First-principles data

When orthorhombic SrZn₂ (Imma) (compare: elements) is calculated with DFT-PBEsol, the GGA-PBEsol atomic volume is 22.52 A^3/atom and the E_f (PBEsol) is -0.215 eV per atom. Experiment gives SrZn2 (Imma) a volume of 24.28 Å³/atom (diffraction). We ran DFT-PBEsol on pyrochlore scandium disilicate (Fd-3m) (compare: structure) and found that its GGA-PBEsol atomic volume is 9.08 A^3/atom and its E_f (PBEsol) is -3.227 eV per atom. Measurements on Sc2Si2O7 (C2/m) find a volume of 11.47 Å³/atom (diffraction). When monoclinic Al₁₃O₂₀ (C2/m) (compare: mixture) is calculated with DFT-PBEsol, the GGA-PBEsol atomic volume is 9.65 A^3/atom, the E_f (PBEsol) is -2.981 eV per atom and the PBEsol max. site moment is 0.21 Bohr magnetons. When tetragonal SrMnGe (P4/nmm) (compare: elements) is calculated with DFT-PBEsol, the GGA-PBEsol atomic volume is 22.56 A^3/atom, the E_f (PBEsol) is -0.304 eV per atom and the PBEsol max. site moment is 3.26 Bohr magnetons. As measured, it has a volume of 24.26 Å³/atom (diffraction). When full-Heusler Fe2TiGe (Fm-3m) (compare: mixture) is calculated with DFT-PBEsol, the GGA-PBEsol atomic volume is 11.65 A^3/atom and the E_f (PBEsol) is -0.557 eV per atom.